DFT-r2SCAN predicts that tetragonal MgHg4STe4 (I-4m2, tetragonal) (-1.5% biaxial strain in the (001) plane) has a lattice strain Δd/d0 of the (001) planes of 2.148 %. DFT-HSE06 predicts that tetragonal RuRh3Pt4 (P4/mmm, tetragonal) (on the lattice of RuRh3Al4) has a theoretical electronic band gap of 0.0 eV. DFT-r2SCAN predicts that orthorhombic PbMg3SeTe3 (Pmm2, orthorhombic) has a ΔHf of -0.9 eV/atom. MACE-MPA-0 (machine-learned potential) predicts that tetragonal SrIrSi (P4/nmm, tetragonal) (remark: doubtful: it relaxed to a cell whose proportions differ from the given one's by over 8%) has a compression modulus of 39 GPa. r²SCAN+SOC predicts that monoclinic K2AcSbSe4 (P2/m, monoclinic) has a ΔHf of -1.4 eV/atom. rVV10 gives monoclinic Be2F3I (Cm, monoclinic) (remark: without LO-TO splitting) a maximum zone-center phonon frequency (no LO-TO splitting) of 989 cm^-1. DFT-PBEsol predicts that monoclinic Cu2HgSnSTe3 (Cm, monoclinic) (at 3 GPa) has a mean atomic volume of 26 Å^3/atom. PET-MAD-S 1.6 (machine-learned potential) gives trigonal Pb2NH (P-3m1, trigonal) a lowest zone-center optical phonon frequency (negative if imaginary) of -249.1 cm^-1. DFT-PBEsol gives cubic TaMo2 (Fd-3m, cubic) a compression modulus of 251 GPa. DFT-PBEsol gives rhombohedral CaAg2Ga (R-3m, rhombohedral) a lowest zone-center optical phonon frequency (negative if imaginary) of 32.31 cm^-1. BEEF-vdW predicts that Ta3VC4 (Pm-3m) has a mean atomic volume of 11 Å^3/atom. DFT-PBEsol gives monoclinic AgCuCdGeSe2S2 (C2, monoclinic) a compression modulus of 66 GPa. MACE-MPA-0 (machine-learned potential) predicts that rhombohedral Ag2GeTeO6 (R3, rhombohedral) (remark: doubtful: the cell is unstable against strain in DFT) has a C11 of 182.0 GPa, a C12 of 84.42 GPa, a C13 of 47.84 GPa, a C33 of 113.2 GPa and a C44 of -3.23 GPa. optB88-vdW gives CdAt2 (R-3m) a lowest zone-center optical phonon frequency (negative if imaginary) of 36.56 cm^-1. In the lab, unstrained MgTe (F-43m) shows a band gap of 3.6 eV. DFT (LDA) gives zinc blende MgTe (-2% uniaxial strain along [110]) a theoretical electronic band gap of 2.1 eV. DFT-HSE06 gives triclinic AlInGa2S4Se2 (P1, triclinic) (+1.6% uniaxial strain along [010]) a distance from selenium to the furthest atom in its first coordination sphere of 2.503 Å and a mean transverse normal strain of -0.331 %.